Computed values

formula; space group; case; functional; remark; result; measured
Zr2TaFe; P4mm; (110) surface, 8.8 Å film; DFT (r2SCAN); -; "density of states within about 0.2 eV of the Fermi energy 0.703 states/eV per atom; spin polarisation near the Fermi level -11.42 %; largest on-site spin moment 2.076 μB"; -
Ba2ZnO3; C2/c; C substituting for O (site 1 of 4), 1 in 12; GAM; -; "M_tot per cell 2.001 μB; largest on-site spin moment 0.833 μB"; -
GdNiAl; P-62m; -; DFT-PBEsol; -; "density of states within about 0.4 eV of the Fermi energy 0.732 states/eV per atom; spin polarisation near the Fermi level -0.38 %; largest on-site spin moment 7.001 μB"; -
trigonal HfOsAs; P31m, no. 157; neutral Os vacancy, 27-atom cell; AM05; -; density of states within about 0.4 eV of the Fermi energy 0.424 states/eV per atom; -
monoclinic Ag₂GeS₃; Cm, no. 8; Be replacing Ge, 1 in 6; r²SCAN+D3(BJ)-ATM; -; "computed largest energy gap near the Fermi level 0.990 eV; computed HOMO-LUMO gap 0.000 eV"; undoped Ag2GeS3 (Cmc21): band gap 2.04 eV (powder, UV-vis diffuse reflectance)
tetragonal MgMnCu₂S₄(100); I4̄2m, no. 121; 10.6 Å film; hybrid DFT (HSE06); doubtful: it includes the strain energy of another functional's geometry; surface formation energy 0.30 J/m2; -
monoclinic Sc₂Pt₂Ga₃Al(010); Cm, no. 8; 6.3 Å film; optB88-vdW; -; E_vac − E_F 4.57 eV; -
orthorhombic Ti₅NbIr₆; Immm, no. 71; -; r²SCAN+SOC; doubtful: it includes the strain energy of another functional's geometry; ΔE_f -0.92 eV per atom; -
wurtzite MgTe; P63mc; -; hybrid DFT (HSE06); -; "length of lattice vector a 4.573 angstrom; unit-cell parameter c 7.439 angstrom"; a = 4.529 Å (wurtzite)
hexagonal SrAuAs; P6̄m2, no. 187; neutral Au-on-As antisite defect, 24-atom cell, from the pure elements; rMS-RPBEl; doubtful: it includes the strain energy of another functional's geometry; E_f 0.98 eV; -
trigonal W₂Mo₃AlN₆; P3m1, no. 156; neutral Mo vacancy (site 3 of 3), 48-atom cell, from the pure elements; optB86b-vdW; doubtful: it includes the strain energy of another functional's geometry; E_f 2.43 eV; -
Ca3Ag2F8; P2/m; (001) surface, 9.6 Å film; SevenNet-0 (machine-learned potential); -; surface formation energy 0.26 J/m2; -